DFT-r2SCAN run on hexagonal ReB2, at 16 GPa finished: density of states within about 0.2 eV of the Fermi level = 0.192 states/eV per atom
DFT-PBEsol run on rhombohedral Y2C (space group R-3m, no. 166), (0001) plane strained biaxially by -3% finished: lattice constant a = 3.455 Å, lattice constant c = 18.50 Å, density = 4.945 g/cm³, mean distance to the nearest neighbour = 2.412 Å, shortest distance from Y to its first shell of neighbours = 2.412 Å, longest distance from Y to its first shell of neighbours = 2.412 Å; vs experiment: unstrained Y2C (anti-CdCl2 type, R-3m): a = 3.617, c = 17.96 Å
PET-OMAD-S (machine-learned potential) run on Ga3AlAs4 (space group R3m) finished: shear modulus (Hill average) = 37.02 GPa, Young's modulus (Hill average) = 93.25 GPa, Poisson's ratio (Hill average) = 0.259, Vickers hardness (empirical estimate) = 5.591 GPa, longitudinal speed of sound in a polycrystal = 4.829 km/s, transverse speed of sound in a polycrystal = 2.753 km/s
DFT-PBEsol run on trigonal CaZn2As2 (space group P-3m1, no. 164) finished: electron effective mass = 0.19 electron masses
vdW-DF-cx run on tetragonal Nb2TaRu3 (space group P4/mmm, no. 123) finished: volume = 15.6 Å³ per atom
DFT-r2SCAN run on hexagonal TaP (space group P63/mmc, no. 194) finished: formation energy = -0.92 eV per atom
DFT-PBEsol run on tetragonal KLiTe (space group P4/nmm, no. 129) finished: shear modulus (Hill average) = 12.69 GPa, Young's modulus (Hill average) = 31.74 GPa, elastic constant C11 = 42.54 GPa, elastic constant C12 = 8.31 GPa, elastic constant C13 = 14.49 GPa
DFT-HSE06 run on NaCl-type SrSe, (001) plane strained biaxially by -3.6% finished: theoretical band gap = 2.83 eV; vs experiment: unstrained SrSe (Fm-3m): band gap 3.81 eV (single crystal, optical spectra)
DFT-PBEsol run on MoRuNiAl (space group P4mm) finished: resistivity times mean free path, ρλ (mean over directions) = 8.867 10⁻¹⁶ Ω m², resistivity times mean free path, ρλ (in the basal plane) = 7.144 10⁻¹⁶ Ω m², resistivity times mean free path, ρλ (along c) = 17.13 10⁻¹⁶ Ω m², Poisson's ratio (Hill average) = 0.293, longitudinal speed of sound in a polycrystal = 6.461 km/s, transverse speed of sound in a polycrystal = 3.495 km/s
MACE-MPA-0 (machine-learned potential) run on tetragonal TiRhNiAl (space group P4mm, no. 99) (remark: without LO-TO splitting) finished: highest zone-center phonon = 342 cm⁻¹
DFT-PBEsol run on β′-CuZn finished: theoretical band gap = 0.00 eV; vs experiment: band gap 0 eV (metallic, no gap)
DFT-r2SCAN run on tetragonal B2NAs (space group P-4m2, no. 115), ε_[110] = -1.5%, uniaxial finished: energy relative to the unstrained cell = 2.530 meV/atom, uniaxial stress, positive in tension = -5.436 GPa
DFT-r2SCAN run on trigonal HfZr2C2N (space group P3m1, no. 156) finished: theoretical band gap = 0.00 eV
MACE-MPA-0 (machine-learned potential) run on cubic TiNi2Al (space group Fm-3m, no. 225) finished: volume = 12.7 Å³ per atom
DFT-PBEsol run on hexagonal CdCuSi (space group P63/mmc, no. 194) finished: formation energy = 0.21 eV per atom
DFT-PBEsol run on Ti2InGe (space group P63/mmc) finished: volume = 18.8 Å³ per atom
WC run on W3Nb (space group Pm-3m) finished: density of states within about 0.2 eV of the Fermi level = 1.421 states/eV per atom, mean Fermi velocity = 3.518 10⁵ m/s
DFT-PBEsol run on hexagonal AlCu (space group P63/mmc, no. 194) finished: density = 5.018 g/cm³, mean distance to the nearest neighbour = 2.478 Å, lattice constant a = 3.745 Å, lattice constant c = 4.934 Å, mean distance from the Al site to its 6 nearest neighbours = 2.489 Å; vs experiment: AlCu (η, C2/m): density 5.31 g/cm³
DFT-PBEsol run on hexagonal Ti2Mg (space group P63/mmc, no. 194), constrained to the Ti2Ga lattice finished: mean distance to the nearest neighbour = 2.620 Å, mean distance from the Mg site to its 11 nearest neighbours = 2.783 Å
PET-MAD-S 1.6 (machine-learned potential) run on YScInN3 (space group I4mm) (remark: without LO-TO splitting) finished: highest zone-center phonon = 587 cm⁻¹
PBE+rVV10L run on HfTiWC2 (space group R3m) finished: density of states within about 0.2 eV of the Fermi level = 0.321 states/eV per atom
DFT-PBEsol run on bcc Cr finished: density of states within about 0.4 eV of the Fermi level = 0.741 states/eV per atom, shear modulus (Hill average) = 133.2 GPa, Young's modulus (Hill average) = 345.6 GPa, elastic constant C11 = 538.3 GPa, elastic constant C12 = 156.4 GPa, elastic constant C44 = 104.3 GPa; vs experiment: shear modulus 115 GPa (bcc, polycrystal), Young's modulus 290 GPa (wire), C11 350 GPa (bcc), C12 67.8 GPa (single crystal, 300 K), C44 100.8 GPa (single crystal, 300 K)
DFT-PBEsol run on coloradoite (HgTe) finished: shear modulus (Hill average) = 14.08 GPa, Young's modulus (Hill average) = 38.01 GPa, elastic constant C11 = 52.57 GPa, elastic constant C12 = 36.79 GPa, elastic constant C44 = 20.76 GPa, Poisson's ratio (Hill average) = 0.349; vs experiment: shear modulus 14.6 GPa (290 K, Hill average from single-crystal stiffnesses), Young's modulus 39.4 GPa (290 K, Hill average from single-crystal stiffnesses), C11 54.8 GPa (zincblende, 290 K), C12 36.6 GPa (zinc blende, 300 K), C44 21.16 GPa (single crystal, 290 K, ultrasonic), Poisson's ratio 0.344 (isotropic average of measured elastic constants)
DFT-r2SCAN run on TiWRuCu (space group P4mm) finished: density of states within about 0.2 eV of the Fermi level = 0.393 states/eV per atom, mean Fermi velocity = 4.096 10⁵ m/s, Drude plasma energy (mean over directions) = 3.639 eV, Drude plasma energy (in the basal plane) = 4.165 eV, Drude plasma energy (along c) = 2.243 eV, resistivity times mean free path, ρλ (mean over directions) = 17.15 10⁻¹⁶ Ω m²